Crystal & Space group & Case & Method & Incompressibility [GPa] & measured \\
\hline
GeNiO$_{3}$ & R$\bar{3}$ & - & r2SCAN+U+rVV10 & 221 & - \\
BaS$_{4}$Sn$_{3}$ & Pm & - & r2SCAN+rVV10 & 39 & - \\
Ca2PtSi2 & C2/m & - & r2SCAN & 75 & - \\
Ga2Si2O7 & C2/c & - & r2SCAN & 129 & - \\
B$_{2}$Cr$_{3}$ & P4/mbm & no spin & r2SCAN & 320 & - \\
C$_{4}$CoSc$_{3}$ & Immm & - & r2SCAN & 183 & - \\
Ni$_{2}$Sc$_{3}$Zn$_{3}$ & Cmcm & - & r2SCAN & 100 & - \\
AgHf$_{5}$Sb$_{3}$ & P6$_{3}$/mcm & no spin & r2SCAN & 131 & - \\
wurtzite HgSe & P63mc & - & r2SCAN+rVV10 & 53 & HgSe (F-43m): bulk modulus 53.8 GPa \\
Ag$_{2}$O$_{7}$P$_{2}$Pd & C2/c & - & r2SCAN+rVV10 & 46 & - \\
NO$_{2}$Ti$_{6}$ & P$\bar{3}$1m & - & r2SCAN & 204 & - \\
CuGe2As3 & Cc & - & r2SCAN & 72 & - \\
CoSiZr & Pnma & - & r2SCAN & 165 & - \\
GaSb$_{2}$Ti$_{5}$ & I4/mcm & - & r2SCAN & 128 & - \\
BaCrN$_{2}$ & I$\bar{4}$2d & - & r2SCAN & 112 & - \\
BaZr2F10 & C2/c & - & r2SCAN & 39 & - \\
As$_{3}$Te$_{6}$Y & P2$_{1}$/m & - & r2SCAN+rVV10 & 30 & - \\
B1 strontium telluride & - & - & r2SCAN & 35 & bulk modulus 39.5 GPa (powder) \\
BaP$_{3}$ & C2/m & - & r2SCAN+rVV10 & 48 & - \\
Pd$_{15}$Sn$_{4}$V & P4/mmm & - & r2SCAN & 169 & - \\
C$_{6}$H$_{4}$BO$_{2}$Br & C2/c & - & r2SCAN+rVV10 & 11 & - \\
Ba$_{3}$Nb$_{2}$O$_{18}$P$_{4}$ & P$\bar{1}$ & - & r2SCAN+rVV10 & 50 & - \\
Hg2Cd3SeS4 & Imm2 & - & r2SCAN & 58 & - \\
InSn$_{3}$Te$_{4}$ & P4/mmm & - & r2SCAN & 43 & - \\